Computed values

K2NaAlF6 (Fm-3m), Ca substituting for Na, 1 in 4 by PBE => ΔE_sub 1.17 eV
Al2Cr2MoNbC2 (P3m1), point defect V_C× (next to 3 Cr and 3 Mo), 32-atom cell, μi = μi(pure element) by PET-OMAD-S (machine-learned potential) => defect formation enthalpy ΔHf 1.11 eV
BaSeO3 (P21/m), (010) surface, 8.5 Å film by PBE => ionization potential (IP) 5.96 eV
TiHfGe2Si2 (C2) by PBEsol => minimum atomic pair distance r_min 2.607 Å
Fe4Sb3AsS4 (P1) by PBE => me* 1.01 m0
delta-GaSe (P63mc) by r2SCAN+D3(BJ) => mean atomic volume 24.5 A^3/atom [measured: volume = 24.41 Å³/atom (diffraction)]
Si5C3Ge2 (Cm), point defect Ge_Si× (site 3 of 3), supercell of 30 atoms by PBE+D3(BJ) => electronic density of states near the Fermi level (within about 0.4 eV) 0.157 states/eV per atom
ordered W0.5Mo0.5N (P3m1) by PBEsol => unit-cell parameter a 5.677 Å, cell length c 5.676 Å
CoAl3 (Pm-3m) by PET-OMat-S (machine-learned potential) => vt (polycrystal) 3.805 km s⁻¹, ΘD (elastic) 530.2 K
CuP2 (001) surface (P21/c), slab thickness = 13.9 Å by MACE-MPA-0+D3(BJ) (machine-learned potential) => γ_surf 1.39 J/m²
chalcopyrite SnZnP2 (110) surface (I-42d), slab thickness = 6.0 Å by SevenNet-0 (machine-learned potential) => γ_surf 0.54 J/m²
1T-TiLiS2 (P-3m1), point defect Li_Ti×, supercell of 36 atoms by RPBE => electronic density of states near the Fermi level (within about 0.4 eV) 0.369 states/eV per atom